Computed values

ordered Hf0.5Ti0.5Te2 (#10) was studied in rev-vdW-DF2, where its volume equals 28.1 Å³/atom.
Within MACE-MPA-0 (machine-learned potential), CrMoB (#127) (1 + 1 superlattice) is found to have a volume of 10.8 Å³/atom.
MgSnO3 (Cmcm) was studied in DFT-HSE06, where its volume equals 10.8 Å³/atom.
Within r²SCAN+rVV10, AgInTe2 (#31) is found to have a volume of 33.7 Å³/atom. In experiments on AgInTe2 (I-42d), the volume is 33.02 Å³/atom (diffraction).
Within WC, SiGeS4 (I-4) (1 + 1 superlattice) is found to have a volume of 22.5 Å³/atom.
ordered Hf0.5Ti0.5CoB3 (#38) (1 + 1 superlattice) was studied in DFT-r2SCAN, where its volume equals 8.6 Å³/atom.
BaSrRuNbO6 (#216) (1 + 1 superlattice) was studied in DFT-r2SCAN, where its volume equals 13.0 Å³/atom.
LiTlCl4 (#12) was studied in HSE06+D3(BJ), where its volume equals 23.1 Å³/atom.
ordered BaMo0.5W0.5O4 (#82) (1 + 1 superlattice) was studied in SevenNet-l3i5 (machine-learned potential), where its volume equals 17.6 Å³/atom.
Mo3Ir (Pm-3n) was studied in DFT-PBEsol, where its volume equals 15.1 Å³/atom.
ordered AgAl0.5Ga0.5O2 (#166) (2 + 2 superlattice) was studied in r²SCAN+D3(BJ), where its volume equals 11.4 Å³/atom.
Within DFT-PBEsol, ordered Sr0.5Ca0.5AuZn (#14) (2 + 2 superlattice) is found to have a volume of 21.7 Å³/atom.
Within DFT (LDA), ScAlO3 (#221) is found to have a volume of 9.0 Å³/atom. Measurements on ScAlO3 (Pnma) find a volume of 9.30 Å³/atom (293 K, diffraction).
Within DFT-PBEsol, Nb6CoRh (Pm-3) (1 + 1 superlattice) is found to have a volume of 16.2 Å³/atom.
Within DFT-PBEsol, monoclinic NiTi is found to have a volume of 13.2 Å³/atom. In experiments on it, the volume is 13.70 Å³/atom (diffraction).
Within PET-OMat-S+D3(BJ) (machine-learned potential), ordered Ba0.5Sr0.5C2 (#12) (2 + 2 superlattice) is found to have a volume of 21.0 Å³/atom.
Within DFT-r2SCAN, CeSnO4 (P4/mmm) (1 + 1 superlattice) is found to have a volume of 12.2 Å³/atom.
ζ-Ta4C3 was studied in PET-OMat-S (machine-learned potential), where its volume equals 12.4 Å³/atom.
AlGaSnBi2 (#129) (1 + 1 superlattice) was studied in DFT-r2SCAN (remark: doubtful: this method may have relaxed the cell to another structure than the given one), where its volume equals 28.9 Å³/atom.
2H-AgAlO2 was studied in DFT-r2SCAN, where its volume equals 11.0 Å³/atom. Measurements on it find a volume of 11.09 Å³/atom (diffraction).
Within DFT-PBEsol, LaFePdSb2 (P4/nmm) is found to have a volume of 20.5 Å³/atom.
Co10CuPd (#187) (2 + 2 superlattice) was studied in EAM (force field), where its volume equals 11.6 Å³/atom.
NbMo2 (#164) was studied in SevenNet-0 (machine-learned potential), where its volume equals 16.7 Å³/atom.
Within DFT-r2SCAN, Sc3CuPt (#10) (1 + 1 superlattice) is found to have a volume of 20.0 Å³/atom.